Calculated properties

Rb2PtI6 in Fm-3m, (111) surface, 19.3 Å film
functional: HSE06@PBE
computed band gap: 1.28 eV
observed: bulk Rb2PtI6 (Fm-3m): optical gap 1.33 eV (powder)

germanium carbide in R-3m, (11-20) facet, t_film = 6.5 Å
functional: HSEsol
computed band gap: 0.00 eV

platinum(IV) sulfide in P-3m1, sheet, 3-layer slab
functional: LDA (VWN)
computed band gap: 0.48 eV
observed: PtS2 (1T layered, P-3m1): band gap 1.03 eV (few layers, film, 3.8 nm, 77 K, STS)

ZrBr in R-3m, sheet, 1 layer
functional: r2SCAN
computed band gap: 0.00 eV

sinoite (disilicon dinitride oxide), (010) facet, t_film = 8.3 Å
functional: HSE06
computed band gap: 4.39 eV

Cd4Se3S in P-43m
functional: PBE
computed band gap: 0.59 eV

ScSbSeTe2, sheet
functional: HSE06
computed band gap: 1.00 eV

TiWC in P3m1, (11-20) surface, 6.0 Å film
functional: PBEsol
computed band gap: 0.00 eV